First-principles data

We ran PBEsol+U on barium titanium tin oxide (Ba3Ti2SnO9) (space group Cmmm) (at 10 GPa) (remark: doubtful) and found that its electron effective mass is 1.30 m0. We ran GGA-PBEsol on ZrPtSi2 (space group Pmn21) (+2.4% biaxial strain in the (001) plane) and found that its unit-cell edge length a is 4.163 Å, its cell parameter along the b axis is 5.886 Å, its lattice parameter c is 5.186 Å, its ρ is 8.951 g/cm3, its ⟨dNN⟩ is 2.600 Å and its shortest center-to-vertex distance in the Si coordination polyhedron is 2.561 Å. We ran r²SCAN on SnHg2SeTe2 (space group P-3m1) and found that its density of states within about 0.2 eV of the Fermi energy is 0.270 states/eV per atom. We ran HSEsol on BaSrMnWO6 (space group F-43m) (remark: doubtful: the step to a band edge, which was taken from another method's bands, may not hold here) and found that its computed bandgap energy is 1.84 eV. When a two-dimensional crystal of HfSe2 (hafnium diselenide) (+0.8% in-plane biaxial strain) is calculated with GGA-PBEsol, the E_strained − E_unstrained is 1.265 meV per atom and the average in-plane stress σ2D (+ tensile, − compressive) is 0.676 N/m. We ran GGA-PBEsol on Na2Zn2CSe (space group P4mm) (-1.2% uniaxial strain along [001]) and found that its E_strained − E_unstrained is 0.571 meV per atom and its uniaxial stress (tension positive) is -0.433 GPa. When yttrium scandium gallium nitride (YScGaN3) (space group P3m1) ((0001) in-plane biaxial strain of -1%) is calculated with PET-OMAD-S (machine-learned potential), the mean atomic volume is 11.4 A^3/atom. We ran GGA-PBE on scheelite-type hafnium germanate ((001) in-plane biaxial strain of +3%) (remark: doubtful) and found that its hole effective mass (harmonic mean over directions) is 0.917 m0. When InGaPAs (space group P-4m2) is calculated with PBE+SOC, the computed Eg^dir is 0.381 eV. When a sheet of NbSe2 is calculated with GGA-PBE, the unit-cell edge length a is 3.473 Å, the ⟨dNN⟩ is 2.615 Å, the thickness between the outermost atoms is 3.357 Å, the shortest center-to-vertex distance in the Se coordination polyhedron is 2.615 Å and the longest center-to-vertex distance in the Se coordination polyhedron is 2.615 Å. When CdHgO2 (space group P4/mmm) (+2.25% uniaxial strain along [100]) is calculated with SevenNet-l3i5 (machine-learned potential), the E_strained − E_unstrained is 1.865 meV per atom and the uniaxial stress (tension positive) is 1.829 GPa. We ran PET-OMat-S+D3(BJ) (machine-learned potential) on 3R-molybdenum disulfide (at 1 GPa) and found that its lowest optical-branch frequency at the BZ center (negative for an imaginary mode) is 286.1 cm^-1. We ran GLLB-SC on cadmium zinc telluride (CdZnTe2) (space group I-42d) and found that its computed bandgap energy is 1.58 eV. We ran PBE0 on copper zinc titanium sulfide (Cu2ZnTiS4) (space group Pmn2_1) and found that its computed bandgap energy is 2.59 eV. We ran GGA-PBE on In2PAs (space group P-4m2) (remark: doubtful) and found that its stiffness matrix element C13 is 41.75 GPa, its stiffness matrix element C33 is 77.28 GPa and its stiffness matrix element C44 is 32.26 GPa. When PbSi5Ge6 (space group P3m1) (+3% [0001] uniaxial strain, lateral dimensions fixed) is calculated with r²SCAN, the density of states within about 0.4 eV of the Fermi energy is 0.129 states/eV per atom, the E_strained − E_unstrained is 9.486 meV per atom and the uniaxial stress (tension positive) is 4.504 GPa. We ran AM05 on AlN (aluminum nitride) (space group P6_3/mmc) (initialized in the NiAs-type phase) and found that its computed bandgap energy is 4.67 eV. In experiments on AlN (adamantine, P63mc), the band gap is 6.2 eV (300 K). We ran GW (G0W0@PBE) on gallium aluminum sulfide (GaAl3S6) (space group R3) and found that its computed bandgap energy is 2.82 eV. We ran PET-OMAD-S (machine-learned potential) on K2HfF6 (potassium hexafluorohafnate) (space group C2/c) ((001) in-plane biaxial strain of +2%) and found that its mean atomic volume is 14.6 A^3/atom. When In3B2As5 (space group R3m) is calculated with GGA-PBEsol, the formation energy per atom is 0.21 eV atom⁻¹. We ran GGA-PBEsol on strontium calcium hafnium oxide (SrCaHf2O6) (space group P4/mmm) (remark: doubtful) and found that its hole effective mass (harmonic mean over directions) is 1.253 m0. We ran revTPSS on HfOs2 (space group P63/mmc) and found that its density of states within about 0.4 eV of the Fermi energy is 0.870 states/eV per atom. We ran vdW-DF-C09 on luzonite AlGa3As4 (space group P-43m) and found that its lowest optical-branch frequency at the BZ center (negative for an imaginary mode) is 67.35 cm^-1. When gold strontium tin oxide (Au2SrSnO4) (space group P-3m1) (+3.6% (10-10) biaxial strain, out-of-plane dimension fixed) is calculated with GGA-PBEsol (remark: doubtful: the average over energy may be far from the value at the Fermi level itself, and can even change the other way), the density of states within about 0.2 eV of the Fermi energy is 0.750 states/eV per atom. When Co3Ni4Fe (space group P2/m) is calculated with SevenNet-0 (machine-learned potential), the Voigt–Reuss–Hill shear modulus is 58.21 GPa, the isotropic Young's modulus in the Voigt–Reuss–Hill (VRH) scheme is 156.8 GPa, the Hill-averaged Poisson ratio is 0.347, the speed of sound (longitudinal, polycrystalline) is 5.284 km s⁻¹, the vt (polycrystal) is 2.558 km s⁻¹ and the θD from elastic constants is 385.9 K. We ran DFT-LDA on InNaSe (space group P4/mmm) and found that its formation energy per atom is -0.42 eV atom⁻¹. When BaSrCrBiSe6 (space group F-43m) is calculated with SCAN, the net spin moment is 0.31 μB/atom. We ran GGA-PBE on monoclinic KO3Cl (space group P2_1/m) and found that its computed bandgap energy is 5.47 eV. In the lab, it shows a band gap of 8.0 eV (reflection and photoemission yield spectra). When Ca2AgSn intermetallic (space group Amm2) is calculated with PET-OMAD-S (machine-learned potential) (remark: without LO-TO splitting), the highest-frequency Γ mode without LO–TO splitting is 197 cm^-1. When cubic strontium hafnate (space group Pm-3m) is calculated with GGA-PBEsol, the computed Eg^dir is 4.085 eV. Experimentally, SrHfO3 (Pnma) has a band gap of 6.1 eV (film, spectroscopic ellipsometry). We ran GGA-PBE on Ta2NbN3 (space group Imm2) (-2.25% uniaxial strain along [010], other dimensions held) and found that its computed bandgap energy is 0.00 eV. When SnSiO4 (space group P2_1) is calculated with SevenNet-0 (machine-learned potential), the formation energy per atom is -2.09 eV atom⁻¹.